Computed values

When orthorhombic GeNi₄Si in Pmn2₁ is calculated with BLYP, the density of states N(E) averaged over approximately EF ± 0.4 eV is 0.433 states/eV per atom.
We ran HSE03 on β-YPS in C2/m and found that its computed minimum direct band gap is 6.390 eV.
When the (11-20) surface of Cs2HF in R-3m (6.5 Å film) is calculated with GGA-PBEsol, the ionization potential (IP) is 3.16 eV.
We ran GGA-PBE on trigonal C₄Si₃Ti in P3m1 (remark: without LO-TO splitting) and found that its maximum zone-center phonon frequency (no LO-TO splitting) is 841 1/cm.
We ran GGA-PBEsol on In_Sc⁰ in rhombohedral Al₂InO₆Sc in R3 (40-site supercell, all Δμ = 0 relative to the elemental phases) and found that its formation energy E_f is 4.96 eV.
When the (112̄0) rhombohedral aluminum(III) oxide surface in R3m (9.1 Å slab) is calculated with vdW-DF-cx, the ionization potential (IP) is 6.73 eV.
In experiments on Ti (P63/mmc), the mean surface energy is 1.7 J/m². We ran WC on the (0001) hcp titanium surface (6.9 Å slab) (remark: doubtful: it includes the strain energy of another functional's geometry) and found that its γ_surf is 2.18 J m⁻².
When the (112̄0) hexagonal Al₄P₂S₃ surface in P6̄m2 (7.5 Å slab) is calculated with vdW-DF-cx (remark: doubtful: it includes the strain energy of another functional's geometry), the γ_surf is 1.15 J m⁻².
When the (100) orthorhombic PdPtSi₂ surface in Pmn2₁ (3.6 Å slab) is calculated with GGA-PBE, the density of states N(E) averaged over approximately EF ± 0.2 eV is 0.630 states/eV per atom.
When the (100) tetragonal PbSe₂Sn surface in P4/nmm (8.7 Å slab) is calculated with GGA-PBEsol (remark: doubtful: it includes the strain energy of another functional's geometry), the γ_surf is 0.41 J m⁻².
We ran GGA-PBEsol on tetragonal Al₂In₃P₅ in I4̄m2 (remark: without LO-TO splitting) and found that its maximum zone-center phonon frequency (no LO-TO splitting) is 423 1/cm.
We ran GGA-PBEsol on the (110) cubic NiPV surface in F4̄3m (7.6 Å slab) and found that its density of states N(E) averaged over approximately EF ± 0.2 eV is 1.105 states/eV per atom, its spin polarization near the Fermi level is 47.94 % and its largest on-site spin moment is 1.758 Bohr magnetons.
When orthorhombic Al₂NbRu₃ in Cmmm is calculated with GGA-PBE (remark: doubtful: it includes the strain energy of another functional's geometry), the heat of formation is -0.61 eV/atom.
When Si_Sn⁰ (site 1 of 2) in trigonal Ge₃Si₂Sn in P3m1 (36-site supercell, all Δμ = 0 relative to the elemental phases) is calculated with LAK (remark: doubtful: it includes the strain energy of another functional's geometry), the formation energy E_f is -0.43 eV.
In the lab, NbO2 (tetragonal, I41/a) shows a formation enthalpy of -807 kJ/mol (298 K). We ran GGA-PBEsol on NbO2 in I41/a and found that its heat of formation is -2.68 eV/atom.
When V_Ge⁰ in A15 triniobium germanide in Pm3̄n (32-atom supercell) is calculated with GGA-PBE, the average nearest-neighbor outward relaxation at the defect site is 0.025 Å and the maximum host-atom displacement is 0.027 Å.
We ran GGA-PBE on the (010) orthorhombic CNb₂S surface in Imm2 (9.5 Å slab) and found that its ⟨dNN⟩ is 2.278 Å, its film thickness t from the outermost nuclear positions is 8.231 Å and its smallest interatomic separation is 2.121 Å.
We ran DFT-LDA on rhombohedral CuGeInO₆Sn in R3 (remark: doubtful: it includes the strain energy of another functional's geometry) and found that its ΔE_mix vs. R3 CuInSn₂O₆ and R3 CuInGe₂O₆ is 33.45 meV/atom.
When the (010) surface of LiAg3Br4 in C2/m (6.1 Å film) is calculated with GGA-PBE, the computed bandgap is 1.37 eV.
When the (11-20) surface of SrMn2P2 in P-3m1 (7.5 Å film) is calculated with r²SCAN (remark: doubtful: it includes the strain energy of another functional's geometry), the γ_surf is 0.92 J m⁻².
When monoclinic GeRb₂Se₃ in C2/m is calculated with HSE06@PBE, the computed widest band gap in the vicinity of the Fermi level is 2.358 eV and the computed energy of the lowest unoccupied state relative to the highest occupied state is 2.358 eV.
When monoclinic Nb₂W₃ in C2/m is calculated with GGA-PBEsol, the a-axis lattice constant is 13.19 Å, the b lattice parameter is 4.513 Å, the lattice constant c is 2.759 Å, the D_calc is 15.06 g/cm3, the ⟨dNN⟩ is 2.728 Å and the β (conventional cell) is 98.02 degrees.
We ran GGA-PBE on Ge5Si2C in P3m1 and found that its density of states N(E) averaged over approximately EF ± 0.4 eV is 0.101 states/eV per atom.
We ran PET-OMAD-S (machine-learned potential) on orthorhombic Al₃N₄Y in Pmmm and found that its highest Γ-point phonon frequency of the simulation cell is 776.5 1/cm.
We ran GGA-PBEsol on the (10-10) surface of TaN in P-62m (16.5 Å film) and found that its ⟨dNN⟩ is 2.076 Å, its film thickness t from the outermost nuclear positions is 14.61 Å and its smallest interatomic separation is 2.037 Å.
Experimentally, LuAsO4 (I41/amd) has a = 6.949, c = 6.23 Å (diffraction). When LuAsO4 in I41/amd is calculated with GGA-PBEsol, the a-axis lattice constant is 6.956 Å, the lattice constant c is 6.222 Å, the D_calc is 6.925 g/cm3, the ⟨dNN⟩ is 1.788 Å and the As–neighbour distance averaged over the 4 closest atoms is 1.697 Å.
We ran rVV10 on Nb_Ta in trigonal Hf₃Se₇TaTe in P3m1 (1 out of 4) and found that its substitution energy is -0.21 eV.
When Ga substituting for Si (next to 1 Si and 3 Sn) in Sn2GeSi in P3m1 (25% Ga) is calculated with r²SCAN, the density of states N(E) averaged over approximately EF ± 0.4 eV is 0.152 states/eV per atom.
When the (101̄0) hexagonal nickel monoselenide surface in P6₃/mmc (9.5 Å slab) is calculated with PET-OMat-S (machine-learned potential), the γ_surf is 0.45 J m⁻².
When SnO2 (P42/mnm) is measured, the electron affinity is 4.8 eV. When the (100) alpha-PbO2-type tin(IV) oxide surface in Pbcn (9.6 Å slab) is calculated with PW91, the CBM depth below vacuum is 6.90 eV.
We ran DFT-LDA on a sheet of 3R-WS2 in R3m (1 layer) (remark: doubtful) and found that its directional harmonic mean hole mass ⟨1/mh*⟩⁻¹ is 0.404 m0.
When P_N (site 1 of 2) in monoclinic CN₂Ta₃ in Cm (1 out of 12) is calculated with GGA-PBEsol, the density of states N(E) averaged over approximately EF ± 0.4 eV is 0.419 states/eV per atom.